Formula	Symmetry	System	Method	Remark	Result	expt.
InOPb3	Pm-3m, No. 221	-	WC	-	density of states within about 0.2 eV of the Fermi level 0.331 states/eV per atom	-
GeMgO3	P2_1/m, No. 11	+2.4% (001) biaxial strain	SevenNet-0+D3(BJ) (machine-learned potential)	without LO-TO splitting	top optical phonon 814 cm⁻¹	unstrained GeMgO3 (R-3): highest zone-centre phonon = 719 cm⁻¹ (powder, 293 K, Raman spectroscopy)
ordered Pb2CdSe2.5Te0.5	P-3m1, No. 164	-0.75% (0001) biaxial strain	r2SCAN	-	volume 27.8 Å³ per atom	-
Co2Ge2Ni	P3m1, No. 156	-	PBEsol	-	elastic constant C33 377.9 GPa; elastic constant C44 58.36 GPa; Drude plasma energy (mean over directions) 4.003 eV; Drude plasma energy (in the basal plane) 4.425 eV; Drude plasma energy (along c) 2.983 eV; resistivity times mean free path, ρλ (mean over directions) 10.49 10⁻¹⁶ Ω m²	-
KTaO3	Pm-3m	-	HSE06	-	computed band gap 3.52 eV	band gap = 3.5 eV (perovskite, approximate)
NbPdSi	I4mm, No. 107	-	r2SCAN	-	volume 14.9 Å³ per atom	-
PbSe2Sn3Te2	Cmmm, No. 65	-	optB88-vdW	-	energy of formation -0.39 eV per atom	-
SnGeO4	I-4m2	-	DD-r2SCANH	-	computed band gap 4.49 eV	-